{"compound": "Ge2SiC", "space_group": "I-42d", "method": "HSE06", "volume [Å³ per atom]": 16.1}
{"compound": "orthorhombic Ca₃VAs₃", "space_group": "Pnma", "method": "r²SCAN+rVV10", "magnetic moment [μB per atom]": 0.29}
{"compound": "triclinic Li₄HgCdSn₂S₈", "space_group": "P1", "method": "r²SCAN+rVV10", "bulk modulus [GPa]": 22}
{"compound": "hexagonal HfPd₃", "space_group": "P6₃/mmc", "system": "(112̄0) surface", "method": "r²SCAN", "surface energy [J/m²]": 1.97}
{"compound": "trigonal Ir₇N₂", "space_group": "P3̄m1", "method": "r²SCAN+rVV10", "volume [Å³ per atom]": 12.8}
{"compound": "orthorhombic Li₂VF₆", "space_group": "Pnma", "method": "r²SCAN+rVV10", "volume [Å³ per atom]": 10.6}
{"compound": "orthorhombic Ca₂ZrO₄", "space_group": "Pbam", "method": "r²SCAN", "bulk modulus [GPa]": 134}
{"compound": "trigonal TaMoN₂", "space_group": "P3m1", "method": "r²SCAN", "volume [Å³ per atom]": 10.4}
{"compound": "tetragonal CaInN", "space_group": "P4/nmm", "method": "r²SCAN+rVV10", "density [g/cm³]": 5.19, "energy above competing phases [meV/atom]": 5, "cohesive energy [eV/atom]": 3.95, "states at Fermi level [per eV per atom]": 0.12}
{"compound": "CsTi15O6N12", "space_group": "P-31m", "method": "r²SCAN", "density [g/cm³]": 4.71, "energy above competing phases [meV/atom]": 9, "cohesive energy [eV/atom]": 6.56, "states at Fermi level [per eV per atom]": 0.41}
{"compound": "monoclinic PbGa₃Te₄", "space_group": "C2/m", "method": "r²SCAN+rVV10", "density [g/cm³]": 5.96, "energy above competing phases [meV/atom]": 37, "cohesive energy [eV/atom]": 3.17}
{"compound": "orthorhombic Ga₉Ge₂BiAs₆", "space_group": "Imm2", "method": "r²SCAN", "shear modulus [GPa]": 35, "Young's modulus [GPa]": 88}
{"compound": "tetragonal ScHf₅Pd₁₆Si₇", "space_group": "I4mm", "system": "interstitial C (Cᵢ)", "method": "r²SCAN", "binding energy of one added C atom [eV]": 1.61, "volume that one added C atom takes up [Å³]": -0.3, "change of the cell's net moment with one C atom added [μB]": 0.00}
{"compound": "LiZnBeAlS4", "space_group": "Pc", "method": "r²SCAN", "formation energy [eV per atom]": -1.27}
{"compound": "orthorhombic antimony(III) telluride", "space_group": "Pmma", "method": "r²SCAN+D4", "bulk modulus [GPa]": 29, "experiment": "Sb2Te3 (R-3m): bulk modulus 40 GPa (equation of state with B' = 4.0)"}
{"compound": "monoclinic Cs₂HfI₄Br₂", "space_group": "C2/m", "system": "(1 1 1̄) surface", "method": "HSE06, as a correction to r²SCAN+rVV10", "remark": "about 0.4 eV more on a face of like energy", "ionisation energy by HSE06 [eV]": 6.10, "electron affinity by HSE06 [eV]": 3.01}
{"compound": "Hg2Mo3I8", "space_group": "P-1", "method": "r²SCAN+rVV10", "volume [Å³ per atom]": 34.3}
{"compound": "SiB31P32", "space_group": "P-43m", "method": "r²SCAN+rVV10", "density [g/cm³]": 2.98, "energy above competing phases [meV/atom]": 30, "cohesive energy [eV/atom]": 5.36, "states at Fermi level [per eV per atom]": 0.09}
{"compound": "tetragonal Hf₈N₅", "space_group": "P4̄m2", "method": "r²SCAN", "formation energy [eV per atom]": -1.48}
{"compound": "tetragonal TiGaSb", "space_group": "P4/nmm", "method": "r²SCAN", "formation energy [eV per atom]": -0.34}
{"compound": "orthorhombic RbGa₃O₅", "space_group": "Pmma", "system": "(1 1 0) surface", "method": "r²SCAN", "remark": "may be polar", "surface energy [J/m²]": 1.12}
{"compound": "rhombohedral ZnGa₄As₄S", "space_group": "R3m", "system": "(112̄0) surface", "method": "r²SCAN", "ionization energy [eV]": 5.28}
{"compound": "triclinic Ba₆VMo₅O₂₄", "space_group": "P1̄", "method": "r²SCAN+U", "bulk modulus [GPa]": 63}
{"compound": "Ta4GaSiB4", "space_group": "P2/c", "method": "r²SCAN", "density [g/cm³]": 12.30, "energy above competing phases [meV/atom]": 64, "cohesive energy [eV/atom]": 7.02, "states at Fermi level [per eV per atom]": 0.16}